When PbSe (Fm-3m) is measured, the C44 is 15.91 GPa (298 K). revPBE predicts that B1 lead selenide has a C33 of 104 GPa, a C44 of 17.2 GPa and a C66 of 17.2 GPa.

revPBE+D3 gives beta-iron monoboride in Pnma a C33 of 559 GPa, a C44 of 227 GPa and a C66 of 227 GPa.

RPBE gives rhombohedral praseodymium aluminate a C33 of 357 GPa, a C44 of 105 GPa and a C66 of 110 GPa.

r2SCAN0 predicts that hexagonal Cs2W3O9(TeO3) in P63 has a C33 of 51.7 GPa, a C44 of 20.2 GPa and a C66 of 47.1 GPa.

Experimentally, CeO2 (Fm-3m) has a C44 of 60 GPa (Brillouin scattering). revTPSS predicts that ceria (CeO2) in Fm-3m has a C33 of 347 GPa, a C44 of 57.4 GPa and a C66 of 57.4 GPa.

r2SCAN+rVV10 predicts that mullite-type Bi2Ga4O9 has a C33 of 226 GPa, a C44 of 69.4 GPa and a C66 of 78.8 GPa.

r2SCAN0 predicts that thenardite-type cadmium orthosilicate has a C33 of 311 GPa, a C44 of 26.3 GPa and a C66 of 45.5 GPa.

Measurements on Mg2Pb (Fm-3m) find a C44 of 30.9 GPa. rVV10 predicts that Mg2Pb in Fm-3m has a C33 of 53.7 GPa, a C44 of 23.6 GPa and a C66 of 23.6 GPa.

rVV10 gives kagome-staircase nickel orthovanadate a C33 of 215 GPa, a C44 of 57.8 GPa and a C66 of 60.9 GPa.

B3LYP gives skutterudite CoAs3 in Im-3 a C33 of 241 GPa, a C44 of 83.9 GPa and a C66 of 83.9 GPa.

PBE+U predicts that cubanite (CuFe2S3) has a C33 of 89.3 GPa, a C44 of 14.9 GPa and a C66 of 11.0 GPa.

In the lab, CeB6 (Pm-3m) shows a C44 of 79 GPa (CsCl-type). PBE+D3 predicts that CeB6 in Pm-3m has a C33 of 501 GPa, a C44 of 75.4 GPa and a C66 of 75.4 GPa.